First-principles data

Task: estimate the PET-OMAD-S (machine-learned potential) result for rock-salt strontium monoselenide (space group Fm-3m).
Answer: volume 29.8 Å^3/atom
Measurements on it find a volume of 30.23 Å³/atom (diffraction).

Task: estimate the r2SCAN+D3(BJ) result for Sc<sub>4</sub>O<sub>3</sub>Se<sub>2</sub>S (space group C2).
Answer: volume 16.5 Å^3/atom

Task: estimate the PET-MAD-S 1.6 (machine-learned potential) result for Hf (space group Cmcm).
Answer: volume 22.5 Å^3/atom
As measured, Hf (P63/mmc) has a volume of 22.38 Å³/atom (diffraction).

Task: estimate the PBEsol result for the strontium calcium cadmium antimonide SrCaCd<sub>4</sub>Sb<sub>4</sub> (space group C2/m).
Answer: volume 28.8 Å^3/atom

Q: What does PET-MAD-S 1.6 (machine-learned potential) give for ordered Ge<sub>1.5</sub>Sn<sub>1.5</sub>P<sub>4</sub> (space group P-6)?
A: The volume is 26.4 Å^3/atom.

Task: estimate the MACE-MPA-0 (machine-learned potential) result for FeSi-type manganese silicide.
Answer: volume 11.8 Å^3/atom
In the lab, MnSi (P213) shows a volume of 11.82 Å³/atom (diffraction).

Task: estimate the PET-OMat-S (machine-learned potential) result for MnFeCoSi (space group F-43m).
Answer: volume 11.0 Å^3/atom

Task: estimate the PET-OMAD-S (machine-learned potential) result for Al5In3P4As2Sb2 (space group Cm).
Answer: volume 24.9 Å^3/atom

Q: What does PBEsol give for the barium hafnium zirconium oxide Ba<sub>2</sub>HfZrO<sub>6</sub> (space group P4/mmm)?
A: The volume is 14.5 Å^3/atom.

Task: estimate the PBEsol result for the tin titanium oxide SnTiO<sub>4</sub> (space group Pmmm).
Answer: volume 11.3 Å^3/atom

Task: estimate the PET-MAD-S 1.6 (machine-learned potential) result for the hafnium tungsten titanium silicide Hf<sub>2</sub>W<sub>3</sub>Ti<sub>3</sub>Si<sub>8</sub> (space group Pmm2) (remark: doubtful: it relaxed to a cell whose proportions differ from the given one's by over 8%).
Answer: volume 15.5 Å^3/atom

Q: What does SevenNet-0 (machine-learned potential) give for Pb<sub>2</sub>Cs<sub>2</sub>ICl<sub>3</sub>Br<sub>2</sub> (space group Fmmm)?
A: The volume is 42.0 Å^3/atom.